With r2SCAN+D4, we obtain for monoclinic P3N3Br4Cl4 (Cm) an average volume per atom of 26.1 Å^3/atom.
With HSE06, we obtain for Sr2MgO2Cl2 (I4/mmm) a calculated direct gap E_g^dir of 5.59 eV.
Calculations on hexagonal Sn2Ga2Zn2Mn6Hf (P6/mmm) with a learned potential, which relaxed it where DFT didn't yield an equilibrium volume predicted by a machine-learned interatomic potential of 15.79 Å^3/atom, a ML-potential formation energy at its own relaxed geometry of -0.137 eV/atom and an energy above hull (E_hull) from relaxation with only a machine learning interatomic potential of 49 meV atom⁻¹.
Calculations on triclinic bismuth niobate (P-1) with r²SCAN yield a calculated direct gap E_g^dir of 3.06 eV. Experimentally, it has a band gap of 3.36 eV (powder, diffuse reflectance).
With r2SCAN+U, we obtain for Fe5CrO8 (C2/m) a largest local moment of 3.92 μ_B, a μ_0M_s of 0.47 T and an energy by which FM order is favored over the best competing order of -170 meV per magnetic atom.
Calculations on triclinic RbCaO3H3 (P1) with HSE06 yield a calculated direct gap E_g^dir of 5.83 eV.
With r2SCAN+rVV10, we obtain for LuTh2Te7 (P21/m) a ρ of 7.85 g/cm3, a signed distance to the hull of all other phases (positive above) of 15 meV atom⁻¹, a cohesive energy E_c of 4.77 eV/atom and a D(E_F) of 0.13 per eV per atom.
With r2SCAN+D4, we obtain for monoclinic C2H6SBr4 (P2_1/m) a ρ of 2.71 g/cm3 and a signed distance to the hull of all other phases (positive above) of 44 meV atom⁻¹.